DFT (r2SCAN) predicts that Mg2V3CN4 (R-3m) has a calculated band gap of 0.0 eV.
r2SCAN+rVV10 predicts that RbCl3 (P63/mmc) has a calculated band gap of 2.3 eV.
hybrid DFT (HSE06) gives Tl4CaBr6 (C2/m) a calculated band gap of 3.7 eV.
hybrid DFT (HSE06) gives cubic double perovskite cesium silver indium bromide a calculated band gap of 1.3 eV. As measured, it has an optical gap of 2.36 eV (powder, diffuse reflectance).
HSE06+D3 predicts that SnP2S6 (R3) has a calculated band gap of 2.3 eV. Measurements on it find a band gap of 2.3 eV (layered rhombohedral R3, single crystal, UV-Vis-NIR transmission).
DFT-PBE gives yttrium platinum borocarbide (I4/mmm) a calculated band gap of 0.0 eV. Experimentally, YPt2B2C (I4/mmm) has a band gap of 0 eV (LuNi2B2C type, a metal, no gap).
DD-r2SCANH with spin-orbit coupling gives AgZn2GaTe4 (I-4) a calculated band gap of 1.2 eV.
hybrid DFT (HSE06) predicts that Rb2SrHfO4 (I-4) has a calculated band gap of 4.5 eV.
DD-r2SCANH with spin-orbit coupling gives copper(I) vanadate (I-42m) a calculated band gap of 1.3 eV. In the lab, it shows an optical gap of 1.17 eV (roughly, at an unstated temperature, by diffuse reflectance, on a powder).
DFT (r2SCAN) predicts that CsV3O6(SeO3)(TeO3) (P63) has a calculated band gap of 2.9 eV.
DFT (r2SCAN) gives PdPt2B (Cmcm) (no spin) a calculated band gap of 0.0 eV.
hybrid DFT (HSE06) predicts that Na3Sm2(BO3)3 (Cm) (remark: 4f levels left out) has a calculated band gap of 5.7 eV.